Simulation summary

When substitutional N on the C site (NC) (next to 1 Nb and 3 Si) in trigonal NbSi$_2$C$_3$ (P3m1) (sublattice concentration 1/12) is calculated with PW91, the D(E) averaged from about 0.4 eV below to about 0.4 eV above E$_F$ is 0.370 states/eV per atom.
We ran PBEsol+D3 on Br substituting for Se (site 2 of 2) in Al4TeSe2S (P3m1) (1 in 8) (remark: doubtful: it includes the strain energy of another functional's geometry) and found that its substitution energy is 0.49 eV.
When the (100) β-tin surface (I4$_1$/amd) (14.8-Å-thick slab) is calculated with r²SCAN (remark: doubtful: it includes the strain energy of another functional's geometry), the surface formation energy is 0.52 J m-2. As measured, Sn (I41/amd) has a mean surface energy of 0.685 J/m² (at the melting point).
When AgW3 (Fm-3m) is calculated with vdW-DF-cx (remark: doubtful: the cell and its end members may not have kept one structure), the alloy formation energy referenced to the Im-3m phases of tungsten and silver is 671.6 meV per atom.
When the (10-10) surface of TiPdGe (P-62m) (9.5 Å film) is calculated with GGA-PBE, the D(E) averaged from about 0.2 eV below to about 0.2 eV above E$_F$ is 0.863 states/eV per atom.
We ran MACE-MPA-0 (machine-learned potential) on monoclinic HfAl$_4$NbC$_6$ (C2/m) and found that its heat of formation is 0.07 eV atom⁻¹.
We ran LDA on the (10-10) surface of Co2NiSi6 (P-3m1) (13.0 Å film) and found that its work function Φ is 5.11 eV.
When neutral interstitial H (H$_{i}$) in C15 HfZn$_2$ (zinc-rich, 24 atoms/cell) is calculated with GGA-PBEsol (remark: doubtful: it includes the strain energy of another functional's geometry), the E$_f$ is -0.50 eV.
We ran GGA-PBE on the (100) tetragonal Ag$_2$IBr surface (P4/nmm) (8.6-Å-thick slab) and found that its EA is 4.28 eV.
We ran PET-OMat-S (machine-learned potential) on orthorhombic SnSi$_2$Ge$_3$ (Cmc2$_1$) and found that its G$_{VRH}$ is 43.33 GPa, its VRH-averaged elastic modulus E is 105.3 GPa, its highest Γ-point phonon frequency of the simulation cell is 389.7 1/cm and its mixing enthalpy with respect to P63mc SiGe and P63mc SnGe is 11.85 meV per atom.
We ran vdW-DF-C09 on a two-dimensional (2D) nanosheet of monoclinic HfSnS$_2$Se$_2$ (Pm) (N = 2 layers) (remark: doubtful) and found that its work function Φ is 6.20 eV.
We ran PBE+D3(BJ) on a substitutional As dopant (AsTe) in trigonal tellurium (P3$_1$21) (sublattice concentration 1/27) and found that its lattice parameter a is 4.326 Å, its unit-cell parameter c is 5.842 Å, its avg. dopant–NN distance (2 neighbors) is 2.732 Å and its relative change in volume per atom is -1.583 %.
We ran revTPSS on the (11-20) rhombohedral B$_2$AsSb surface (R3m) (7.2-Å-thick slab) and found that its ionization energy is 4.98 eV.
We ran GGA-PBEsol on the (001) B20 manganese monosilicide surface (P2$_1$3) (6.7-Å-thick slab) and found that its D(E) averaged from about 0.2 eV below to about 0.2 eV above E$_F$ is 0.602 states/eV per atom, its near-E$_F$ spin polarization is -38.01 % and its maximum site-projected spin moment is 2.699 Bohr magnetons.
We ran LDA on a neutral S vacancy (VS) in trigonal HfSSe (P3m1) (27-atom supercell at +1.5% (0001) epitaxial strain) and found that its computed max. energy gap near E$_F$ is 0.884 eV and its computed HOMO-LUMO gap is 0.000 eV.
We ran GGA-PBEsol on the (001) orthorhombic CrFe$_2$ surface (Fmmm) (5.9-Å-thick slab) (remark: not the ground state) and found that its computed electronic band gap is 0.00 eV.
When the (001) palladium surface (9.7-Å-thick slab) is calculated with GGA-PBEsol, the D(E) averaged from about 0.2 eV below to about 0.2 eV above E$_F$ is 2.055 states/eV per atom.
We ran r²SCAN on CuAu-ordered InGaSb$_2$ and found that its mixing enthalpy with respect to F-43m InSb and F-43m GaSb is 18.91 meV per atom.
When a two-dimensional (2D) nanosheet of bismuth telluride iodide (biaxially strained in-plane by +0.75%) is calculated with HSE06 (remark: doubtful), the ionization energy is 6.17 eV.
We ran r2SCAN+rVV10 on a neutral O vacancy (VO) (next to 2 Zr) in tetragonal HZO (P-4m2) (relative to the pure elements, supercell of 24 atoms) (remark: doubtful: it includes the strain energy of another functional's geometry) and found that its E$_f$ is 6.60 eV.
When cubic CuGaAl (F-43m) is calculated with PBE+D4, the D(E) averaged from about 0.2 eV below to about 0.2 eV above E$_F$ is 0.282 states/eV per atom and the mean magnitude of the group velocity on the Fermi surface is 11.89 10⁵ m/s.
When tetragonal ThCr$_2$Si$_2$ (I4/mmm) is calculated with GGA-PBEsol, the D(E) averaged from about 0.4 eV below to about 0.4 eV above E$_F$ is 0.818 states/eV per atom and the maximum site-projected spin moment is 1.988 Bohr magnetons. In experiments on it, the ordered moment is 1.2 μB (for Cr, give or take 0.15, at 1.5 K, by neutron diffraction, on a powder).
When the (100) tetragonal In$_5$As$_3$Sb$_2$ surface (I-4m2) (4.4-Å-thick slab) is calculated with GGA-PBEsol, the computed smallest valence-to-conduction band gap at the same k-point is 0.903 eV. Experimentally, InAs0.6Sb0.4 (random alloy without CuPt ordering, F-43m) has a band gap of 0.12 eV (film, 13 K, photoluminescence).
We ran LDA on substitutional Br on the I site (BrI) in orthorhombic antimony sulfide iodide (Pnma) (sublattice concentration 1/8) (remark: doubtful: it includes the strain energy of another functional's geometry) and found that its substitution energy is -0.20 eV.